Simulation summary

Zn2MoO4 (zinc molybdenum oxide) (C2/c, monoclinic)
functional: PET-OMat-S+D3(BJ) (machine-learned potential)
cell volume per atom: 13.5 Å³/atom

Ir5Mn (Pm), at 4 GPa
functional: DFT (r2SCAN)
DOS near E_F (about ±0.2 eV): 0.908 states/eV per atom
spin polarization ratio near the Fermi energy: 27.02 %
maximum atom-resolved spin moment: 3.288 Bohr magnetons

GeSi8C3 (P3m1)
functional: DFT (LDA)
theoretical VBM–CBM gap: 0.00 eV

SnP2 (tin phosphide) (Pa-3, cubic)
functional: hybrid DFT (HSE06)
remark: doubtful: it includes the strain energy of another functional's geometry
formation energy per atom: 0.01 eV per atom

ordered SnS0.4Se0.2Te0.4 (R-3m, rhombohedral), (0001) plane strained biaxially by -0.8%
functional: PET-OMAD-S (machine-learned potential)
strain energy per atom: 0.531 meV/atom
mean in-plane stress σ_∥ (positive = tensile): -0.404 GPa

ZrAgGe (P4/nmm)
functional: MS2
DOS near E_F (about ±0.2 eV): 0.366 states/eV per atom

SrPtO3 (Cmcm)
functional: MACE-MPA-0+D3(BJ) (machine-learned potential)
cell volume per atom: 12.5 Å³/atom

intermetallic Be5Fe (F-43m, cubic), [001] axis strained uniaxially by +1.5%
functional: DFT-PBEsol
volumetric mass density: 3.421 g cm⁻³
nearest-neighbor distance averaged over all atoms: 2.152 Å
minimum first-shell distance around Be: 2.030 Å
maximum first-shell bond length around beryllium: 2.515 Å
mean lateral strain ε_lat: -0.298 %
experiment: unstrained Be5Fe (phase not stated): density = 3.289 g/cm³ (X-ray density)

La2CuN3 (lanthanum copper nitride) (Immm, orthorhombic), (100) plane strained biaxially by +1.2%
functional: hybrid DFT (HSE06)
theoretical VBM–CBM gap: 0.00 eV

intermetallic IrCu6 (C2/m, monoclinic)
functional: DFT-PBEsol
cell volume per atom: 11.8 Å³/atom

intermetallic RuRhCo6 (Pmm2, orthorhombic), (001) plane strained biaxially by +1%
functional: PET-OMat-S (machine-learned potential)
strain energy per atom: 2.668 meV/atom
mean in-plane stress σ_∥ (positive = tensile): 3.587 GPa

TiCr2RuC2 (titanium chromium ruthenium carbide) (P63/mmc, hexagonal)
functional: HSEsol
theoretical VBM–CBM gap: 0.00 eV

ZrVS2Se2 (P-6m2, hexagonal)
functional: HSE06+D3(BJ)
magnetic moment: 0.18 Bohr magnetons per atom

chalcopyrite AgAlSe2 (I-42d)
functional: hybrid DFT (HSE06)
cell volume per atom: 24.7 Å³/atom
experiment: volume = 23.83 Å³/atom (diffraction)

chalcopyrite ZnGeP2 (I-42d), +3% uniaxial strain along [110], other dimensions held
functional: DFT (r2SCAN)
strain energy per atom: 8.649 meV/atom
tension-positive uniaxial stress: 4.579 GPa

SnBr2I2 (C2/c, monoclinic), pressure: 1.5 GPa
functional: r2SCAN+D3(BJ)
cell parameter a: 12.91 Å
cell parameter along the b axis: 5.697 Å
lattice parameter c: 10.97 Å
volumetric mass density: 4.884 g cm⁻³
nearest-neighbor distance averaged over all atoms: 2.546 Å
minimum first-shell distance around Sn: 2.471 Å
experiment: SnBr2I2 (phase not stated) at ambient pressure: density = 3.631 g/cm³ (288 K)